First-principles data

At the EAM (force field) level, Ag4CuAl5 [P-6m2] (remark: doubtful: it relaxed to a cell whose proportions differ from the given one's by over 8%) shows a volume of 16.3 Å³ per atom.

At the PBE0@PBE level, monoclinic Cd2N4WZn [Pc, no. 7] (+0.75% (001) biaxial strain) shows a computed smallest direct gap of 3.318 eV.

At the SevenNet-0 (machine-learned potential) level, hexagonal Br3Ca2I [P-6m2, no. 187] shows a bulk modulus of 22 GPa.

According to SevenNet-l3i5 (machine-learned potential), trigonal C2PbSi2Sn [P3m1, no. 156] (remark: without LO-TO splitting) has a top optical phonon of 803 cm⁻¹.

According to DFT-LDA, monoclinic In3SSeTe [Cm, no. 8] (at p = 3 GPa) (remark: doubtful: the gap is so narrow that the bands may be inverted) has a hole mass (harmonic mean over directions) of 0.159 m_e.

According to r²SCAN, AuAgTe4 [P2/c] (+0.75% uniaxial strain along [010]) has an energy relative to the unstrained cell of 0.118 meV/atom and a uniaxial stress, positive in tension of 0.167 GPa.

At the GGA-PBEsol level, tetragonal Mo2NbSi8W [I-4m2, no. 119] shows a volume of 13.6 Å³ per atom.

At the r²SCAN level, Hf5S6Se4 [Cm] shows a hole mass (harmonic mean over directions) of 0.566 m_e.

At the PET-OMAD-S (machine-learned potential) level, monoclinic HgS2Zn [P2, no. 3] (uniaxially strained by +2.4% along [001], zero transverse strain) shows an energy relative to the unstrained cell of 3.766 meV/atom and a uniaxial stress, positive in tension of 2.503 GPa.

At the PBE+D3 level, tetragonal Cl4CuZn [P-4m2, no. 115] (-0.75% (001) biaxial strain) shows a net moment of 0.17 μB per atom.

At the r2SCAN+D3(BJ) level, coesite (SiO2) [C2/c] (+2.25% biaxial strain in the (001) plane, other dimensions held) shows a computed smallest direct gap of 6.327 eV. In the lab, unstrained SiO2 (P42/mnm) shows an optical gap of 8.75 eV (single crystal, 290 K, optical absorption threshold).

According to LDA (VWN), BaAlSiH [P3m1] (-1% biaxial strain in the (0001) plane) has a computed smallest direct gap of 1.176 eV.

At the DFT-LDA level, Al4PSb2As [Pmm2] shows a computed band gap of 0.61 eV.

According to GGA-PBEsol, a 2D sheet of AlI2Pd5 (+0.75% in-plane uniaxial strain perpendicular to the shortest lattice vector) (remark: without LO-TO splitting) has a top optical phonon of 265 cm⁻¹.

At the GGA-PBE level, monoclinic As2Ga3InSb2 [Pm, no. 6] (-1% (001) biaxial strain) shows a longest distance from Ga to its first shell of neighbours of 2.714 Å and a strain normal to the (001) plane of 0.514 %.

According to PBE+D3(BJ), trigonal HfS2Se2Sn [P3m1, no. 156] has a computed smallest direct gap of 1.228 eV.

According to GFN1-xTB (tight binding), monoclinic GeSi3 [Pm, no. 6] has a volume of 22.5 Å³ per atom.

According to CHGNet 0.3.0 (machine-learned potential), Ga5As4Sb [Imm2] (+0.5% biaxial strain in the (010) plane) has a volume of 25.0 Å³ per atom.

According to SevenNet-0 (machine-learned potential), Sr2HfSnO6 [I4/m] (remark: without LO-TO splitting) has a top optical phonon of 751 cm⁻¹.

According to PBEsol+D3, Ga3AlPAs3 [Cm] (+2.4% biaxial strain in the (010) plane) has a hole mass (harmonic mean over directions) of 0.117 m_e.

At the GGA-PBE level, rhombohedral C2GeSn [R3m, no. 160] (uniaxial strain ∥ [0001]: +1.6%) shows a lattice constant a of 3.419 Å, a lattice constant c of 17.82 Å, a density of 5.947 g/cm³, a mean distance to the nearest neighbour of 1.846 Å, a shortest distance from Ge to its first shell of neighbours of 2.103 Å and a longest distance from Ge to its first shell of neighbours of 2.103 Å.

At the PET-MAD-S 1.6 (machine-learned potential) level, orthorhombic PtSiZr [Pnma, no. 62] shows a bulk modulus of 165 GPa.

At the GGA-PBEsol level, LaInGa [P-6m2] shows an energy of formation of -0.59 eV per atom.

According to GGA-PBE, monoclinic CrHf2N4Ti [P2/m, no. 10] has a net moment of 0.13 μB per atom.